First-principles data

tetrataenite (NiFe) | r²SCAN | DOS within ~0.2 eV of EF: 0.604 states/eV per atom | electron spin polarization in an energy window around EF: -55.71 % | largest atomic spin magnetic moment: 2.917 Bohr magnetons [observed: NiFe (alloy, Fm-3m): ordered moment 2.6 μB (for Fe, neutron diffuse scattering)]
WMoO5 in Amm2, No. 38, -1.5% (100) biaxial strain | LAK | DOS within ~0.2 eV of EF: 0.289 states/eV per atom
HfZr2Se6 in P-3m1, No. 164 | GGA-PBEsol (remark: doubtful) | DOS within ~0.2 eV of EF: 0.284 states/eV per atom
PbGe in F-43m, No. 216, in the SnGe lattice | rev-vdW-DF2 | DOS within ~0.2 eV of EF: 0.132 states/eV per atom
Zr3TiSi4 in Pm, -3% uniaxial strain along [010] | TPSS | DOS within ~0.2 eV of EF: 0.304 states/eV per atom
KZn2 in Fd-3m, No. 227 | TPSS (remark: doubtful) | DOS within ~0.2 eV of EF: 0.524 states/eV per atom
PtNiSi in P63/mmc, No. 194 | GGA-PBEsol | DOS within ~0.2 eV of EF: 0.512 states/eV per atom
ordered PtGe0.25Si0.75 in R3m, No. 160 | GGA-PBE | DOS within ~0.2 eV of EF: 0.215 states/eV per atom
CeLaTe6, sheet, in-plane εxx = εyy = -1% | GGA-PBEsol (remark: doubtful) | DOS within ~0.2 eV of EF: 0.724 states/eV per atom | electron spin polarization in an energy window around EF: 64.64 % | largest atomic spin magnetic moment: 0.588 Bohr magnetons
AgInO2 in Pmc21, on the lattice of AgBiO2 | DFT-LDA (remark: doubtful: it relaxed to a cell whose proportions differ from the given one's by over 8%) | DOS within ~0.2 eV of EF: 0.360 states/eV per atom
AgNi2Sb in R-3m, at 4.5 GPa | GGA-PBEsol | DOS within ~0.2 eV of EF: 0.517 states/eV per atom
Hf4ZnSi in I422, No. 97, uniaxial [110] strain of +1% | GGA-PBE | DOS within ~0.2 eV of EF: 1.022 states/eV per atom | total energy per atom referenced to zero strain: 0.855 meV/atom | tension-positive uniaxial stress: 1.488 GPa
RuCoPtNi in Pmmm, No. 47 | rSCAN | DOS within ~0.2 eV of EF: 0.642 states/eV per atom | mean magnitude of the group velocity on the Fermi surface: 3.933 10⁵ m/s | electron spin polarization in an energy window around EF: -18.74 % | largest atomic spin magnetic moment: 2.136 Bohr magnetons
L12 Ni3Al, uniaxial [001] strain of +0.8% | GGA-PBEsol | DOS within ~0.2 eV of EF: 0.906 states/eV per atom | mean magnitude of the group velocity on the Fermi surface: 2.379 10⁵ m/s | electron spin polarization in an energy window around EF: -39.01 % | largest atomic spin magnetic moment: 0.239 Bohr magnetons | total energy per atom referenced to zero strain: 0.272 meV/atom | tension-positive uniaxial stress: 1.090 GPa [observed: unstrained Ni3Al (cubic Cu3Au type (L1_2), Pm-3m): ordered moment 0.075 μB (for Ni, magnetisation)]
Nb2VN3 in P-6m2, No. 187, at 8 gigapascals | DFT-LDA | DOS within ~0.2 eV of EF: 0.153 states/eV per atom
TaWSe2Te2 in P-6m2, No. 187 | revTPSS | DOS within ~0.2 eV of EF: 0.560 states/eV per atom
Hf5C2N3 in R-3m, No. 166, +1.2% (0001) biaxial strain | optB88-vdW | DOS within ~0.2 eV of EF: 0.230 states/eV per atom
HfWO4 in P4/mmm, No. 123, uniaxial [001] strain of -0.75% | GGA-PBE | DOS within ~0.2 eV of EF: 0.651 states/eV per atom
InBi in Immm, No. 71 | r²SCAN | DOS within ~0.2 eV of EF: 0.401 states/eV per atom | mean magnitude of the group velocity on the Fermi surface: 12.47 10⁵ m/s
Hf4TiCN4 in R3m, No. 160 | TPSS | DOS within ~0.2 eV of EF: 0.326 states/eV per atom
rock-salt ZrN in Fm-3m, No. 225, -3% (001) biaxial strain | SCAN | DOS within ~0.2 eV of EF: 0.306 states/eV per atom | mean magnitude of the group velocity on the Fermi surface: 10.65 10⁵ m/s | total energy per atom referenced to zero strain: 46.57 meV/atom | average in-plane normal stress (+ tensile, − compressive): -22.73 GPa
PtCoOSe in R3m, No. 160, uniaxial [11-20] strain of -3% | GGA-PBE | DOS within ~0.2 eV of EF: 0.471 states/eV per atom | mean magnitude of the group velocity on the Fermi surface: 3.001 10⁵ m/s | total energy per atom referenced to zero strain: 4.581 meV/atom | tension-positive uniaxial stress: -3.405 GPa
PdAu3Sn in P3m1, No. 156, -1.5% (0001) biaxial strain | GGA-PBE | DOS within ~0.2 eV of EF: 0.446 states/eV per atom | average in-plane normal stress (+ tensile, − compressive): -1.918 GPa
V2STe2 in P-6m2, No. 187, sheared by +5.4% between the [1-100] and [11-20] axes | GGA-PBEsol (remark: doubtful: the average over energy may be far from the value at the Fermi level itself, and can even change the other way) | DOS within ~0.2 eV of EF: 0.496 states/eV per atom
TbYAl4 in P6/mmm, +1.2% biaxial strain in the (11-20) plane | GGA-PBEsol | DOS within ~0.2 eV of EF: 1.563 states/eV per atom | electron spin polarization in an energy window around EF: -72.76 % | largest atomic spin magnetic moment: 5.955 Bohr magnetons | total energy per atom referenced to zero strain: 2.275 meV/atom | average in-plane normal stress (+ tensile, − compressive): 1.807 GPa
ordered Sn3P0.5As1.5 in R-3m, No. 166, in the Cd6PAs3 lattice | GGA-PBE (remark: doubtful) | DOS within ~0.2 eV of EF: 0.330 states/eV per atom
BaGd in Pm-3m, No. 221, +2% (001) biaxial strain | r²SCAN (remark: doubtful) | DOS within ~0.2 eV of EF: 1.091 states/eV per atom | electron spin polarization in an energy window around EF: 9.46 %
1T-TiSe2 | r²SCAN | DOS within ~0.2 eV of EF: 0.240 states/eV per atom | mean magnitude of the group velocity on the Fermi surface: 3.930 10⁵ m/s
CuTlO2 in P63/mmc, at 12 GPa | PW91 (remark: doubtful) | DOS within ~0.2 eV of EF: 0.213 states/eV per atom
Ag2Sn2C3 in R3m, No. 160 | PBE+D2 | DOS within ~0.2 eV of EF: 0.247 states/eV per atom
WHfS4 in P-6m2, No. 187, in the WMoS4 lattice | r²SCAN | DOS within ~0.2 eV of EF: 0.110 states/eV per atom
ZnAuAlO4 in R3m, No. 160, at 8 gigapascals | DFT-LDA | DOS within ~0.2 eV of EF: 0.325 states/eV per atom